At the DFT (LDA) level, AgCuAl2(110) (P4mm) (6.0 Å film) shows a vacuum work function of 4.6 eV.
At the Stillinger-Weber (force field) level, Zn6Te2SSe3 (C2) shows a bulk elastic modulus of 76 GPa.
According to GFN1-xTB (tight binding), Ga3PAs2 (Cm) has a cell volume per atom of 23 A^3/atom.
At the MACE-MPA-0+D3(BJ) (machine-learned potential) level, Mo3SeS5 (Cm) shows a lowest zone-centre optic mode frequency (negative when imaginary) of 148.4 cm-1.
Experimentally, HInO2 (Pmn21) has a = 3.27, b = 4.56, c = 5.26 Å (diffraction, on the paper's own axes). According to DFT-r2SCAN, HInO2 (Pmn21) has a cell parameter a of 3.294 Å, a unit-cell parameter b of 4.603 Å and a c-axis lattice parameter of 5.294 Å.
Experimentally, Sn (I41/amd) has a mean surface energy of 0.68 J/m² (solid at melting point). At the CHGNet 0.3.0 (machine-learned potential) level, the (110) surface of Sn (Fm-3m) (8.4 Å film) shows a specific surface energy of 0.2 J/m².
At the DFT-PBE level, NaBiSSe(11-20) (R3m) (6.2 Å film) shows a specific surface energy of 0.5 J/m².
According to PBE+D3(BJ), a two-dimensional (2D) nanosheet of Sn5S9Se (Cm) (2 layers) has an average nearest-neighbour interatomic distance of 2.587 Å, a thickness t measured between outermost atomic centres of 9.007 Å and an average layer spacing d_avg of 5.865 Å.
At the DFT-PBE level, substitutional N on the O site (next to 1 Nb, 1 Pb and 1 Sc) in ScPb2NbO6 (Amm2) (16.7% N) (remark: doubtful: the moment doesn't fit the electron count, so bands are partly filled on this k-mesh) shows a net magnetic moment of the simulation cell (spin only) of 0.810 μ_B and a largest atomic spin magnetic moment of 0.399 μ_B.
According to DFT (LDA), a neutral missing Ba atom in BaAl4 (I4/mmm) (45-atom cell, Al-rich) (remark: doubtful: it includes the strain energy of another functional's geometry) has a ΔE_f of 2.1 eV.
At the DFT-PBE level, the (111) surface of Co (Fm-3m) (12.0 Å film) shows a magnetic moment per atom of 1.6 μB per atom.
At the HSE06@PBE level, Sb at a substitutional site in a sheet of P (12.5% Sb) shows a computed largest spacing between adjacent energy levels near the Fermi level of 2.373 eV and a computed HOMO-LUMO gap of 2.373 eV.
At the r2SCAN+D3(BJ) level, Bi3TeSe2 (P-3m1) shows a computed HOMO-LUMO gap of 0.029 eV.
At the DFT-PBEsol level, HfZrO4(010) (P2_1/c) (7.3 Å film) shows an ionisation energy of 7.5 eV.
According to rev-vdW-DF2, a sheet of alpha-SnSe (Pnma) (2 layers) has an average nearest-neighbour interatomic distance of 2.746 Å, a thickness t measured between outermost atomic centres of 8.747 Å and an average layer spacing d_avg of 5.821 Å.
According to rev-vdW-DF2, a two-dimensional (2D) nanosheet of 2H-MoTe2 (P6_3/mmc) (4 layers) has an average nearest-neighbour interatomic distance of 2.729 Å, a thickness t measured between outermost atomic centres of 24.90 Å and an average layer spacing d_avg of 7.095 Å.
According to DFT-PBE, WC-type NbN(11-20) (P-6m2) (8.9 Å film) has an average DOS within approximately ±0.2 eV of the Fermi level of 0.553 states/eV per atom.
According to DFT-r2SCAN, the (0001) surface of trigonal Te (P3121) (6.0 Å film) has a specific surface energy of 0.3 J/m².
Experiment gives BP (F-43m) a smallest direct gap of 4.25 eV (film, photo- and electroreflectance). According to DFT-PBEsol, the (110) surface of zinc-blende BP (F-43m) (11.2 Å film) (remark: doubtful: the gap is so narrow that the bands may be crossed or inverted) has a computed direct band gap of 1.023 eV.
According to DFT-PBEsol, IrPtGeSi(010) (P2_1/m) (5.4 Å film) has an average DOS within approximately ±0.2 eV of the Fermi level of 0.482 states/eV per atom.
According to SevenNet-0 (machine-learned potential), substitutional Zn on the Mg site in rock-salt MgO (1 in 16) has a substitution energy E_sub of 2.7 eV.
At the DFT (LDA) level, β-CsCrCl3(100) (18.6 Å film) (remark: not the ground state) shows an EA of 3.2 eV.
According to DFT-r2SCAN, substitutional Pb on the Na site in Na2PtH6 (Fm-3m) (1 in 8) has a cell parameter a of 7.306 Å, a mean dopant–neighbour distance over the 12 closest atoms of 2.679 Å and a lattice volume change on a per-atom basis of 2.489 %.
At the PET-MAD-S 1.6 (machine-learned potential) level, YTaGa2As2 (F222) shows a cell volume per atom of 18 A^3/atom.
According to WC, Li3In (Fm-3m) has an average DOS within approximately ±0.2 eV of the Fermi level of 0.406 states/eV per atom and an average Fermi velocity of 8.321 10⁵ m/s.
According to r2SCAN+rVV10, a two-dimensional (2D) nanosheet of orthorhombic PdS2 (Pbca) (2 layers) has an average nearest-neighbour interatomic distance of 2.164 Å, a thickness t measured between outermost atomic centres of 5.051 Å and an average layer spacing d_avg of 3.760 Å.
According to DFT-PBE, a neutral missing Al atom (site 2 of 2) in Al2BAs3 (P3m1) (24-atom cell) has an average outward displacement of the defect's nearest neighbors of -0.208 Å and a maximum host-atom displacement Δr_max of 0.286 Å.
According to rev-vdW-DF2, substitutional Cr on the W site in NbWSe2Te2 (P-6m2) (1 in 4) has a substitution energy E_sub of 0.1 eV.
According to DFT-PBE, rock-salt InN(001) (9.3 Å film) (remark: doubtful: it includes the strain energy of another functional's geometry) has a specific surface energy of 0.7 J/m².
According to DFT-PBEsol, the (10-10) surface of AlCu (R-3m) (6.4 Å film) has an average DOS within approximately ±0.2 eV of the Fermi level of 0.318 states/eV per atom.
According to LAK, AlIn2Ga3N6 (Cm) (remark: doubtful: it includes the strain energy of another functional's geometry) has a mixing energy relative to AlIn5N6 and AlGa5N6 in the P31m structure of 53.48 meV atom⁻¹.
At the DFT-PBE level, a neutral Te-on-Cd antisite (site 2 of 3) in MgCd3HgTe5 (Imm2) (30-atom cell) shows an average outward displacement of the defect's nearest neighbors of 0.171 Å and a maximum host-atom displacement Δr_max of 0.320 Å.